1. HfNbMnFe (F-43m): HSE formation enthalpy 0.35 eV/atom
2. Ca₂O₆PtRu (C2/m, monoclinic): GGA-PBEsol electronic density of states near the Fermi level (within about 0.2 eV) 0.385 states/eV per atom, spin polarization near the Fermi level 3.11 %, largest on-site spin moment 0.815 Bohr magnetons
3. Ag₂Nb₅ (I4/mmm, tetragonal): vdW-DF-cx electronic density of states near the Fermi level (within about 0.2 eV) 0.874 states/eV per atom
4. Ca₂O₄V (Pbam, orthorhombic), FM: HSE largest on-site spin moment 1.010 Bohr magnetons
5. Co₂FePd₃ (Pmm2, orthorhombic), [001] axis strained uniaxially by -0.5%: GGA-PBEsol net spin moment 1.27 μB/atom
6. SSeSi (Pm, monoclinic): r2SCAN+D3(BJ) mean atomic volume 22.9 Å³/atom
7. In₂LaNiRu (P4/nmm, tetragonal): PET-OMat-S (machine-learned potential) mean atomic volume 21.8 Å³/atom
8. In₆O₁₂W (R3̄, rhombohedral): PET-OMAD-S (machine-learned potential) mean atomic volume 12.4 Å³/atom; vs expt.: volume = 12.19 Å³/atom (diffraction)
9. vacancy-ordered double perovskite Cl₆PtRb₂ (Fm3̄m, cubic), +1% isotropic strain within the (001) plane: r²SCAN (remark: doubtful) mh* (harmonic average over directions) 2.782 m_0
10. HfNiSi₄Ti₂ (Pm, monoclinic): MACE-MPA-0 (machine-learned potential) formation enthalpy -0.59 eV/atom
11. NbMoCo (P2/m): HSE (remark: doubtful: it includes the strain energy of another functional's geometry) total energy with respect to the I4mm-ordered phase 121.2 meV/atom
12. Ga₂O₅Pb₂ (Immm, orthorhombic), at the lattice parameters of Pb₂Al₂O₅: HSE theoretical electronic band gap 2.95 eV